Calculations on LiBO2 in C2/c with r2SCAN+rVV10 yield a rigidity modulus of 53 GPa and an E of 128 GPa.
Calculations on CaHgO2 in No. 166 with DFT-PBE yield a net magnetic moment μ of 0.0 μB per atom.
Calculations on Cs2CuFeF6 in Fm-3m with r2SCAN+U yield a formation energy of -2.5 eV/atom.
With DFT-r2SCAN, we obtain for Sr2ZrO4 in No. 64 a calculated density of 5.08 g/cm3, a formation energy with respect to competing phases of 18 meV per atom and a cohesive energy of the solid of 6.35 eV/atom.
Calculations on B2C3N2 in No. 174 with DFT-PBE yield a theoretical bandgap of 2.2 eV.
Calculations on Sc2TaPt5 in P4/mmm with DFT-PBE yield a calculated density of 15.59 g/cm3, a cohesive energy of the solid of 6.43 eV/atom and an electronic density of states at the Fermi level N(E_F) of 0.49 per eV per atom.
Calculations on Li7Ni2N3 in No. 191 with DFT-r2SCAN yield a maximum local magnetic moment of 0.70 Bohr magnetons, a μ_0M of 0.00 T and an energy change from FM to the most stable non-FM ordering of -24 meV per magnetic atom.
Calculations on SnGeS3 in P21/c with r2SCAN+rVV10 yield a formation energy of -0.5 eV/atom.
Calculations on EuYTiO5 in P21/m with DFT-PBEsol yield a PBEsol E_g of the non-f bands at the Hubbard-I valence of 3.3 eV.
With DFT-HSE06, we obtain for CsMgVO4 in No. 216 a theoretical bandgap of 5.3 eV.
With PBE0, we obtain for SrCrO2 in No. 123 a formation energy of -2.4 eV/atom.
Calculations on Li4SbO5 in No. 2 with DFT-PBE yield a maximum local magnetic moment of 0.29 Bohr magnetons, a μ_0M of 0.12 T, a magnitude of the spin polarization at the Fermi level of 100 % and an energy change from FM to the most stable non-FM ordering of 7 meV per magnetic atom.
With DFT-HSE06, we obtain for La2ZnTiO6 in No. 87 a theoretical bandgap of 4.6 eV. Experimentally, La2ZnTiO6 (P21/c) has a band gap of 3.9 eV (powder, diffuse reflectance).
Calculations on LuMn4GeP in Pmn21 with DFT-r2SCAN yield a net magnetic moment μ of 0.0 μB per atom.
With DFT-PBE, we obtain for Cs2O in No. 227 a calculated density of 4.25 g/cm3, a formation energy with respect to competing phases of 4 meV per atom and a cohesive energy of the solid of 2.49 eV/atom. Measurements on Cs2O (R-3m) find a cohesive energy of 173 kcal/mol, or 2.501 eV per atom (atomization energy per formula unit). Measurements on Cs2O (hexagonal, R-3m) find a density of 4.65 g/cm³ (298 K).
Calculations on BaRu2O5F2 in C2 with DFT-HSE06 yield a volume of 14 Å^3/atom.
With DFT-r2SCAN, we obtain for Ca2NiCoN2 in No. 47 a calculated density of 4.23 g/cm3, a formation energy with respect to competing phases of -3 meV per atom and a cohesive energy of the solid of 4.59 eV/atom.
Calculations on FeSb2O3F2 in No. 63 with r2SCAN+U yield a formation energy of -1.8 eV/atom.
Calculations on Heusler DyPd2In with DFT-PBE yield a formation energy of -0.8 eV/atom.
With DFT-PBE, we obtain for InPO4 in No. 82 a net magnetic moment μ of 0.0 μB per atom.
With DFT-r2SCAN, we obtain for Mg2Ni3O5 in No. 12 a calculated density of 5.52 g/cm3 and a cohesive energy of the solid of 5.04 eV/atom.
With r2SCAN+U+rVV10, we obtain for SrCrF4 in No. 140 a formation energy of -3.5 eV/atom.
Calculations on MnO(OH)2 in No. 8 with r2SCAN+U+rVV10 yield a calculated density of 3.60 g/cm3 and a formation energy with respect to competing phases of 31 meV per atom. Experiment gives MnO(OH)2 (amorphous) a density of 2.58 g/cm³.
Calculations on Ba2TcO4 in No. 139 with DFT-HSE06 yield a formation energy of -2.4 eV/atom.
Calculations on KAgS in No. 194 with HSEsol yield a theoretical bandgap of 1.3 eV.
Calculations on CsSrBi in No. 129 with DFT-PBE yield a net magnetic moment μ of 0.0 μB per atom.
With r2SCAN+rVV10, we obtain for half-Heusler LiMgSb in F-43m a formation energy of -0.5 eV/atom.
Calculations on MnPdHg8 in No. 139 with DFT-r2SCAN yield a net magnetic moment μ of 0.0 μB per atom.
Calculations on LiCa4MnOs2O12 in No. 14 with r2SCAN+U yield an energy difference ΔE = E(AFM) − E(FM) with both states in the same structure of -31.2 meV per magnetic atom, a change in ferromagnetic stabilization energy per 1% increase in volume of 1.06 meV per magnetic atom, a relative volume excess of the ferromagnetic state over the antiparallel spin state of 0.19 % and a ratio of magnetic moment magnitudes, parallel to antiparallel spin order of 1.03.
Calculations on BCN in No. 36 with r2SCANh yield a volume of 9 Å^3/atom.
Calculations on PdS2 in Cc with r2SCAN+rVV10 yield a net magnetic moment μ of 0.0 μB per atom.
With DFT-r2SCAN, we obtain for K3OsO5 in No. 152 a formation energy of -1.6 eV/atom.